First-principles data

1. pseudomorphic molybdenum film two atomic layers thick on (110)-oriented tungsten: r2SCAN+rVV10 (remark: the added element's arrangement is assumed) work function 4.63 eV
2. NbAl3(211) in No. 139, outer planes as cut: Al/Al/Nb/Al at depths of 0.0/0.4/0.8/1.3 Å, axes: 3.8 × 3.8 × 8.6 Å: optB88-vdW//rev-vdW-DF2 (remark: not checked against measurements) work function 4.61 eV
3. Ir in Fm-3m, (221) surface, unreconstructed, vicinal to (111): DFT (PBEsol) (remark: not checked against measurements) work function 5.29 eV [experiment: Ir (fcc, Fm-3m): work function = 5.3 eV (polycrystal)]
4. NbSi2(10-11) in No. 181, outer planes as cut: NbSi/Si/Si2/Si at depths of 0.0/0.5/1.2/1.8 Å: r2SCAN+rVV10//rev-vdW-DF2 (remark: not checked against measurements) work function 4.06 eV [experiment: NbSi2 (P6222): work function = 4.19 eV (298 K)]
5. MoSi2, (4 3 -3) free surface, C11b structure, unreconstructed, vicinal to (110): RPBE on rescaled PBEsol geometries (remark: not checked against measurements) work function 4.01 eV
6. Al(111) in No. 225, unreconstructed surface: LDA on rescaled PBEsol geometries (remark: not checked against measurements) work function 4.21 eV [experiment: work function = 4.25 eV (fcc, (111) face)]
7. Pt(775) in No. 225, unreconstructed (111) vicinal: r2SCAN+rVV10 on rescaled PBEsol geometries (remark: not checked against measurements; run without spin, though a magnetic state lies lower) work function 5.65 eV [experiment: Pt (Fm-3m): work function = 5.4 eV (approximate)]
8. Cu in No. 225, decohesion at a (111) layer of iron atoms substituting for copper, iron sheet concentration 4.52/nm², equivalent to 1 in every 4 primitive planar cells, neutral supercell, split at an interlayer distance of 2.06 Å and then relaxed, Fe on the exposed face: DFT (r2SCAN) work function (of the face with Fe) 4.85 eV
9. CuAl2 in I4/mcm, (111) surface, outer planes as cut: Al/Al2/Al/Cu2 at depths of 0.0/0.6/1.2/1.4 Å, axes: 6.0 × 6.0 × 4.9 Å: rev-vdW-DF2 (remark: not checked against measurements) work function 4.32 eV
10. RhAl in Pm-3m, (100) surface, outer planes as cut: Al/Rh/Al/Rh at depths of 0.0/1.5/3.0/4.5 Å: r2SCAN+rVV10//rev-vdW-DF2 (remark: not checked against measurements) work function 4.10 eV
11. CoSi2(223), unreconstructed fluorite lattice, miscut from (111), terraces capped by a whole Si-Co-Si triple layer, second most favourable edge in PBEsol with chemical potentials halfway between their limits, 5-coordinate Si as the most undercoordinated atom, bulk stoichiometry preserved: RPBE on rescaled PBEsol geometries (remark: not checked against measurements) work function 4.80 eV
12. TiN(113) in No. 225, off-axis (111) (N termination), non-reconstructed, step termination of second-lowest PBEsol energy at midpoint μ, min. coordination 3 at Ti, nitrogen deficiency of 1.3 atoms/period after accounting for bulk and terraces: r2SCAN+rVV10 on rescaled PBEsol geometries (remark: not checked against measurements; run without spin, though a magnetic state lies lower) work function 3.50 eV [experiment: TiN (Fm-3m): work function = 4.6 eV]
13. VSi2(10-10) in No. 180, outer planes as cut: Si2/Si/V2/Si at depths of 0.0/0.6/1.3/2.0 Å: optB88-vdW//rev-vdW-DF2 (remark: not checked against measurements) work function 4.58 eV [experiment: VSi2 (P6222): work function = 3.2 eV (298 K)]
14. Mg/Ta(110) surface alloy with 0.25 ML Mg in the top layer: r2SCAN+rVV10 (remark: the added element's arrangement is assumed) work function 4.43 eV
15. ZrSi2 in Cmcm, (130) surface, outer planes as cut: Zr/Si/Si/Zr at depths of 0.0/0.1/1.0/1.1 Å, axes: 3.7 × 14.8 × 3.7 Å: rev-vdW-DF2 (remark: not checked against measurements) work function 3.59 eV [experiment: ZrSi2 (Cmcm): work function = 3.95 eV]
16. TiSi in Pnma, (101) surface, outer planes as cut: Si/TiSi/Ti/Ti at depths of 0.0/0.4/1.4/1.8 Å, axes: 6.5 × 3.6 × 5.0 Å: r2SCAN+rVV10//rev-vdW-DF2 (remark: not checked against measurements) work function 4.78 eV
17. RhSi(110) in No. 62, outer planes as cut: Si/Si/Rh/Rh at depths of 0.0/0.4/0.8/0.9 Å, axes: 5.6 × 3.1 × 6.4 Å: rev-vdW-DF2 (remark: not checked against measurements) work function 4.79 eV
18. PtSi(111) in No. 62, outer planes as cut: Si/Pt/Pt/Si at depths of 0.0/0.8/1.1/1.9 Å, axes: 5.7 × 3.6 × 6.0 Å: r2SCAN+rVV10//rev-vdW-DF2 (remark: not checked against measurements; the surface reconstructs far from this termination) work function 5.01 eV [experiment: PtSi (Pnma): work function = 5.4 eV (300 K)]
19. Al3Ta(101) in No. 139, outer planes as cut: Al/Al/Al/Ta at depths of 0.0/0.9/1.8/2.6 Å, axes: 3.8 × 3.8 × 8.6 Å: RPBE//rev-vdW-DF2 (remark: not checked against measurements) work function 4.53 eV [experiment: Al3Ta (phase not stated): work function = 3 eV (1500 K, approximate)]
20. RuAl(100) in No. 221, relaxed 1×1 slab, thickness 17.9 Å, interlayer spacing at the cut 1.49 Å, one side Ru-terminated and the other Al-terminated: DFT (r2SCAN) (remark: r2SCAN probably overstates the clean faces' magnetism) work function (on the side cut with Ru outermost) 4.20 eV, work function (on the side cut with Al outermost) 3.19 eV
21. Al3Ti in I4/mmm, (103) surface, outer planes as cut: Ti/Al/Al/Al at depths of 0.0/0.6/1.1/1.7 Å, axes: 3.8 × 3.8 × 8.6 Å: r2SCAN+rVV10//rev-vdW-DF2 (remark: not checked against measurements) work function 3.43 eV
22. ScSi in Cmcm, (130) surface, outer planes as cut: Sc/Si/Si/Sc at depths of 0.0/0.4/1.7/2.1 Å, axes: 4.0 × 9.9 × 3.7 Å: optB88-vdW//rev-vdW-DF2 (remark: not checked against measurements) work function 3.46 eV
23. NiSi in Pnma, (111) surface, outer planes as cut: Ni/Ni/Si/Ni at depths of 0.0/0.3/1.0/1.2 Å, axes: 5.2 × 3.4 × 5.6 Å: r2SCAN+rVV10//rev-vdW-DF2 (remark: not checked against measurements) work function 4.53 eV [experiment: NiSi (Pnma): work function = 4.82 eV]
24. Cu/Ru(0001) surface alloy with 0.25 ML Cu in the top layer: RPBE (remark: the added element's arrangement is assumed) work function 4.71 eV